Computed values

orthorhombic Ti2Ba3O7 (Fmm2), external pressure of 5 GPa by HSE06 hybrid DFT -> theoretical VBM–CBM gap 3.41 eV
trigonal Zr3SnSTe7 (P3m1) by HSE06 hybrid DFT -> theoretical VBM–CBM gap 0.00 eV
cubic Al4NiCo3 (Im-3m) by HSE06 hybrid DFT -> theoretical VBM–CBM gap 0.00 eV
tetragonal InHf5 (P4/mmm), at the lattice parameters of Nb5In by HSE06 hybrid DFT -> theoretical VBM–CBM gap 0.00 eV
TiNi (Pnma), on the lattice of TiIr by HSE06 hybrid DFT -> theoretical VBM–CBM gap 0.00 eV [measured: unstrained TiNi (austenite, Pm-3m): band gap 0 eV (metallic, no gap)]
monoclinic Rb2H2Te (C2/c), (100)-plane biaxial strain: -0.8% by DFT (PBEsol) -> theoretical VBM–CBM gap 3.06 eV
trigonal PbRaSeO6 (P312), at the lattice parameters of RaPbTeO6 by DFT (PBEsol) -> theoretical VBM–CBM gap 1.03 eV
triclinic InAuTe2 (P1) by DFT (PBEsol) -> theoretical VBM–CBM gap 0.49 eV
rhombohedral CuNi (R-3m) by HSE06 hybrid DFT -> theoretical VBM–CBM gap 0.00 eV
Ruddlesden–Popper Ti2Sr3O7 (I4/mmm) by r2SCAN+D3(BJ)-ATM -> theoretical VBM–CBM gap 2.36 eV [measured: band gap 3.44 eV (powder, 295 K, diffuse reflectance)]
tetragonal Pd2HfAg (P4/mmm) by HSE06 hybrid DFT -> theoretical VBM–CBM gap 0.00 eV
PbAsO2I (Cmcm) by vdW-DF3-opt1 -> theoretical VBM–CBM gap 1.74 eV
cubic CdNaCs2F6 (Fm-3m), (001)-plane biaxial strain: +3.6% by MS1 -> theoretical VBM–CBM gap 0.00 eV
orthorhombic Nb2VC2 (Immm) by HSE06 hybrid DFT -> theoretical VBM–CBM gap 0.00 eV
trigonal MgPb2S3 (P-3m1) by r2SCAN0+SOC -> theoretical VBM–CBM gap 1.35 eV
orthorhombic Pd2Co2Sr3BaN2 (Fmmm), (010)-plane biaxial strain: +0.5% by HSE06 hybrid DFT -> theoretical VBM–CBM gap 0.00 eV
LiSc2TaO6 (R3), +2.25% biaxial strain in the (0001) plane by DD-RSH-CAM+SOC -> theoretical VBM–CBM gap 7.37 eV
orthorhombic Al3NP2 (C222) by optB86b-vdW (remark: doubtful: the gap is so narrow that the bands may be crossed or inverted) -> theoretical VBM–CBM gap 0.14 eV
orthorhombic CuRb2Br3Cl (Amm2), at the lattice parameters of Rb2AgBr3Cl by HSE06 hybrid DFT -> theoretical VBM–CBM gap 1.97 eV
hexagonal Hf2N2S (P63/mmc) by HSE06 hybrid DFT -> theoretical VBM–CBM gap 1.77 eV
cubic BiGaBa2O6 (Fm-3m) by r2SCAN meta-GGA -> theoretical VBM–CBM gap 0.00 eV
LiSb3O4I2 (Amm2) by DD-RSH-CAM -> theoretical VBM–CBM gap 2.35 eV
T′-lanthanum copper oxide (I4/mmm), (100)-plane biaxial strain: -2.25% by HISS -> theoretical VBM–CBM gap 0.00 eV
hexagonal Sc4MgC2S (P-6m2) by HSE06 hybrid DFT -> theoretical VBM–CBM gap 0.00 eV